Y2Ni2Ga [Immm]; DFT-r2SCAN; V/N: 18.3 Å³ per atom
Hf4Zr2CN5 [C2/m]; DFT-PBEsol; V/N: 11.7 Å³ per atom
GaAlBSb3 [Cm]; DFT-PBEsol; V/N: 24.8 Å³ per atom
Cu8In6Sn6Bi3Sb [Pm]; DFT-PBEsol; V/N: 22.0 Å³ per atom
Fe6Sn [C2/m]; PET-OMat-S (machine-learned potential); V/N: 12.8 Å³ per atom
NiV2Se4 [P-1]; DFT-r2SCAN; V/N: 17.2 Å³ per atom [experiment: NiV2Se4 (C2/m): volume = 17.41 Å³/atom (diffraction)]
VIrRhCo [P2/m]; BLYP; V/N: 13.5 Å³ per atom
In2TeS [Cm]; r²SCAN+D3(BJ); V/N: 31.1 Å³ per atom
TiSnPtS4Se2 [Cm]; r²SCAN+D3(BJ); V/N: 21.2 Å³ per atom
YbNi2Si2 [Fmmm]; DFT-PBEsol; V/N: 14.4 Å³ per atom
Fe5Co2 [R-3m]; EAM (force field); V/N: 11.5 Å³ per atom
Ca5RhPd4 [P4/mmm]; r²SCAN+rVV10; V/N: 20.6 Å³ per atom
Ag3Au3O4 [R-3m]; MACE-MPA-0 (machine-learned potential); V/N: 17.5 Å³ per atom
Sc6Bi2SbSe3 [C2/m]; PET-MAD-S 1.6 (machine-learned potential); V/N: 23.3 Å³ per atom
CuAgN2C2O2 [P-1]; rev-vdW-DF2 (remark: doubtful); V/N: 14.6 Å³ per atom
Ga2BP2Sb [F222]; DFT-PBEsol; V/N: 19.2 Å³ per atom